DFT results

Calculations on La4Pb2O in I4/mmm (ε_[100] = -3.6%, uniaxial) with GGA-PBEsol yield a density of states within about 0.2 eV of the Fermi level of 1.185 states/eV per atom, an energy relative to the unstrained cell of 10.62 meV/atom and a uniaxial stress, positive in tension of -3.111 GPa.

With r²SCAN+rVV10, we obtain for MoZr2Se3Te3 in P3m1 an energy of formation of -0.85 eV per atom.

In experiments on unstrained Bi2Te3 (R-3m), the volume is 33.87 Å³/atom (diffraction). With GFN1-xTB (tight binding), we obtain for Bi2Te3 in Fdd2 (-2% isotropic strain within the (100) plane) (remark: doubtful: it relaxed to a cell whose proportions differ from the given one's by over 8%) a volume of 28.4 Å³ per atom.

With EAM (force field), we obtain for Ta2Mo5 in R-3m (-2% isotropic strain within the (10-10) plane) an energy relative to the unstrained cell of 16.46 meV/atom and a mean in-plane stress, positive in tension of -8.243 GPa.

With HSE, we obtain for Zn2PtO4 in Imma (Imma order with 46% unlike pairs) (remark: doubtful: it includes the strain energy of another functional's geometry) an energy relative to the Cmmm order of 226.2 meV/atom.

Calculations on Zr2FePd in P4/mmm (magnetic ordering: 120° spiral) with r²SCAN yield a density of states within about 0.4 eV of the Fermi level of 0.933 states/eV per atom.

Calculations on ZrPt5Co2 in I4/mmm (spins alternating (110) planes) with r²SCAN yield a volume of 15.0 Å³ per atom.

Calculations on Zr2TaVGe2 in Immm with SG4 yield a density of states within about 0.2 eV of the Fermi level of 0.505 states/eV per atom.

Calculations on hexagonal LiO (ε_[1-100] = +1.5%, uniaxial) with r²SCAN (remark: doubtful) yield a hole mass (harmonic mean over directions) of 2.486 m_e.

Calculations on ScAuHg in P4/mmm (lattice fixed to that of ScAuAg) with r²SCAN yield a density of states within about 0.2 eV of the Fermi level of 0.423 states/eV per atom, a shear modulus (Hill average) of 39.69 GPa, a Young's modulus (Hill average) of 109.1 GPa, an elastic constant C11 of 164.5 GPa, an elastic constant C12 of 142.5 GPa and an elastic constant C13 of 120.2 GPa.

Calculations on Sr3GeO5 in P-43m with GGA-PBEsol yield a Poisson's ratio (Hill average) of 0.333, a longitudinal speed of sound in a polycrystal of 5.358 km/s, a transverse speed of sound in a polycrystal of 2.679 km/s and an elastic Debye temperature of 352.2 K.

In the lab, unstrained CdSiP2 (chalcopyrite, I-42d) shows a smallest direct gap of 2.71 eV (90 K, thermoreflectance). Calculations on CdSiP2 in I-42d (-1.6% uniaxial strain along [110]) with mTASK yield a calculated smallest direct gap of 2.401 eV.

Calculations on PdTe2Br6 in P-1 (at a pressure of 2 GPa) with rVV10 yield a mean electron mass of 0.46 electron masses.

Calculations on Ba2CoAuN in P4/mmm (+1% isotropic strain within the (001) plane) with r²SCAN yield a lattice constant a of 5.804 Å, a lattice constant c of 3.530 Å, a density of 7.604 g/cm³, a mean distance to the nearest neighbour of 2.546 Å, a shortest distance from N to its first shell of neighbours of 1.765 Å and a longest distance from N to its first shell of neighbours of 1.765 Å.

With r²SCAN+rVV10, we obtain for β-PbO (ε_[010] = +1%, uniaxial) a median energy of the optical transitions of 5.293 eV, an energy relative to the unstrained cell of 0.088 meV/atom and a uniaxial stress, positive in tension of 0.379 GPa.

With GGA-PBEsol, we obtain for PbZnTe2 in R-3m (at a pressure of 1.5 GPa) a density of states within about 0.2 eV of the Fermi level of 0.232 states/eV per atom and a mean Fermi velocity of 6.335 10⁵ m/s.

Calculations on Ba4SiGe3 in Cm (+1.6% axial strain along [010] at fixed cross-section) with GGA-PBEsol yield a density of states within about 0.2 eV of the Fermi level of 0.347 states/eV per atom, an energy relative to the unstrained cell of 1.559 meV/atom and a uniaxial stress, positive in tension of 0.984 GPa.

With BLYP+SOC, we obtain for RuCu2 in P-3m1 a density of states within about 0.2 eV of the Fermi level of 0.846 states/eV per atom.

Calculations on HfAg in P4/nmm with LDA yield a volume of 18.1 Å³ per atom.

Calculations on Fe5Co3PtNi in P4mm with LDA (VWN) yield a density of states within about 0.2 eV of the Fermi level of 0.950 states/eV per atom, a spin polarisation near the Fermi level of -57.49 % and a largest spin moment on one atom of 2.659 μB.

With GGA-PBEsol, we obtain for Hf4Pt4InGaSb2 in I-4 a volume of 20.5 Å³ per atom.

Calculations on Mo2IrO6 in P-3m1 with GGA-PBEsol (remark: not the ground state) yield a net moment of 0.42 μB per atom.

Calculations on CaTiPb2O6 in P4mm with GLLB-SC yield a hole mass (harmonic mean over directions) of 0.866 m_e.

With HSE, we obtain for Ta5C3Sb2 in R-3m a density of states within about 0.2 eV of the Fermi level of 0.426 states/eV per atom.

When unstrained Ti3Al (P63/mmc) is measured, the volume is 16.72 Å³/atom (300 K, diffraction). Calculations on D019 Ti3Al (-2.4% isotropic strain within the (10-10) plane) with HISS yield a volume of 15.9 Å³ per atom.

With GGA-PBEsol, we obtain for MoNi5Al4 in P4/mmm a volume of 11.9 Å³ per atom.

Calculations on BaPbBi2 in Cmcm (lattice fixed to that of BaSnBi2) with GGA-PBEsol (remark: doubtful) yield a density of states within about 0.2 eV of the Fermi level of 0.404 states/eV per atom.

With GGA-PBEsol, we obtain for MnFe2PdNi2 in Pmmm a net moment of 0.00 μB per atom.

Calculations on Li2InAlS2TeSe in P1 with TPSSh yield a calculated smallest direct gap of 2.950 eV.

With MACE-MPA-0 (machine-learned potential), we obtain for SrGeSb2O8 in C2/m a volume of 15.1 Å³ per atom.

With GGA-PBEsol, we obtain for Cu2Co8In5Ga in I4/mmm an energy of formation of 0.12 eV per atom.

With HSE, we obtain for CaGa2Bi2 in P63/mmc an elastic constant C33 of 67.36 GPa, an elastic constant C44 of 24.76 GPa, a Poisson's ratio (Hill average) of 0.241, a longitudinal speed of sound in a polycrystal of 3.368 km/s, a transverse speed of sound in a polycrystal of 1.966 km/s and an elastic Debye temperature of 208.4 K.